Formula	Symmetry	Theory	Energy of formation [eV/atom]	observed
Er₄Sb₃	I-43d	r2SCAN+rVV10	-1.13	-
Ga₃Rh₂Sr	Cmcm	r2SCAN meta-GGA	-0.73	-
Ni₁₂Y₂P₇	P-6	r2SCAN+rVV10	-0.82	-
Bi₄Mg₅Sr	P-3m1	r2SCAN+rVV10	-0.53	-
aragonite-type LaBO₃	-	r2SCAN meta-GGA	-3.35	-
Sn₄Li₃Se₈	R-3m	r2SCAN+rVV10	-0.72	-
Bi₃Rh₂Ca₃	Cmcm	r2SCAN+rVV10	-0.71	-
Cr3Si-type Nb₃Si	-	r2SCAN meta-GGA	-0.41	-
TiBaF₆	R-3m	r2SCAN+U+rVV10	-3.96	-
Ag₇Pd	Fm-3m	r2SCAN meta-GGA	-0.04	-
tetragonal LiMnO2	I41/amd	r2SCAN meta-GGA	-2.19	formation enthalpy = -836.3 kJ/mol
Cd₂Au₃Ba	Cmcm	r2SCAN meta-GGA	-0.52	-
Ga₄ZnCu	Pmma	r2SCAN meta-GGA	0.00	-
VAgOF₄	P2₁/c	HSE06+D3	-2.27	-
Hf₅ScSi₄	P4/m	r2SCAN meta-GGA	-0.81	-
Rb₂S	Pnma	vdW-DF-cx	-1.09	Rb2S (Fm-3m): formation enthalpy = -361 kJ/mol (298 K)
sulvanite-type TaCu₃Se₄	-	HSE06 hybrid DFT	-0.67	-
Cu2CoSiO5	C2/c	r2SCAN+U	-1.46	-
In₅Hg₄Te	C2/m	r2SCAN meta-GGA	-0.09	-
ordered GaTe₀.₅S₀.₅	P3m1	vdW-DF-cx	-0.28	-
In4Sn3O12	P-1	HSE06 hybrid DFT	-1.61	-
Cd₂HgO₃	R-3m	r2SCAN meta-GGA	-0.98	-
In4PbBi3	I4/mcm	r2SCAN meta-GGA	0.03	-
In₃CuPd₂Er₃	P-62m	r2SCAN+rVV10	-0.81	-